Calculated properties

Ti2IrPtSi4 (Pm) / PET-MAD-S 1.6 (machine-learned potential) / average volume per atom: 14.5 Å³/atom
InGa2AlO6 (R3) / PBEsol / average volume per atom: 10.1 Å³/atom
W$_{4}$S$_{5}$Te$_{3}$ (#6), at 1 GPa / SevenNet-0+D3(BJ) (machine-learned potential) / average volume per atom: 19.7 Å³/atom
Y3Fe3Ge2Si (P63/mmc) / PBE / average volume per atom: 18.8 Å³/atom
CdMnTe$_{2}$ (#8) / MACE-MPA-0 (machine-learned potential) / average volume per atom: 34.9 Å³/atom
NaYAsBr (#160), at 2 GPa / PBE / average volume per atom: 26.2 Å³/atom
MoNbN$_{2}$ (#141) / PBEsol / average volume per atom: 10.2 Å³/atom
CaCoSi$_{2}$O$_{6}$ pyroxene, treated as non-magnetic / PBEsol / average volume per atom: 10.7 Å³/atom; vs experiment: CaCoSi2O6 (C2/c): volume = 11.09 Å³/atom (diffraction)